## CuMnS2 [#62]
r²SCAN results
average volume per atom: 17.5 Å³/atom

## AgAlO2 [#194]
r²SCAN results
average volume per atom: 11.0 Å³/atom
lab value: volume = 11.09 Å³/atom (diffraction)

## LiCaYMg3N4 [#156]
r2SCAN+rVV10 results
density ρ: 3.51 g cm⁻³
formation energy with respect to competing phases: 28 meV/atom
E_coh per atom: 4.42 eV per atom

## SnGe2(01-11) surface [#164]
r²SCAN results
surface energy γ: 0.84 J m⁻²

## K2Cu2TiS4 [#132]
HSE06 results
calculated minimum vertical gap between the valence and conduction bands: 2.84 eV
lab value: band gap = 2.04 eV (optical absorption)

## Mg3Co4ZnGe3Sb [#129]
r²SCAN results
formation energy: -0.16 eV per atom

## Ga2GeSiTe2 [R3m]
HSE06 results
calculated energy band gap: 1.05 eV

## Pb15NiS32 [#79]
HSEsol results
calculated energy band gap: 0.71 eV

## LiTh2N3(110) surface [#71]
r²SCAN results
surface energy γ: 0.98 J m⁻²

## TaCr2C2As [#194]
r²SCAN results
average volume per atom: 11.7 Å³/atom

## Li3VO4 [I-42m]
r2SCAN+rVV10 results
formation energy: -2.56 eV per atom

## TiTa15Pt16Ga16 [#217]
r²SCAN results
bulk elastic modulus: 191 GPa

## ordered Ba0.5Ca0.5YF5 [#139]
HSE06 results
calculated energy band gap: 8.95 eV

## RbCdCl3 [#62]
HSE06 results
calculated energy band gap: 3.64 eV

## CsY2Zr2NbN6 [#164]
r2SCAN+rVV10 results
average volume per atom: 14.2 Å³/atom

## wadeite-type Tl2TiSi3O9(10-10) surface
r2SCAN+rVV10 results
surface energy γ: 1.07 J m⁻²

## Sc4Ti2Cu8Be12Zn3 [#139]
r²SCAN results
bulk elastic modulus: 122 GPa

## ordered Cd0.5Zn0.5Te(110) surface [#122]
r2SCAN+rVV10 results
valence band maximum below the vacuum level: 5.48 eV

## BaCaHfO4 [#63]
HSE06 results
calculated SOC-corrected band gap: 5.21 eV
density ρ: 6.66 g cm⁻³
formation energy with respect to competing phases: 66 meV/atom

## Ba2ZnNiO5 [#74]
r2SCAN+U results
shear modulus μ: 36 GPa
Young's modulus E: 96 GPa

## LaBi2O4I [#123]
r2SCAN+rVV10 results
formation energy: -2.11 eV per atom

## CsY2Si2Te2 [#164]
r²SCAN results
net magnetization: 0.00 μB per atom

## CsSc20S22 [Pmm2]
PBEsol results
formation energy: -1.99 eV per atom

## SrZrVGeO [#129]
r²SCAN results
average volume per atom: 17.1 Å³/atom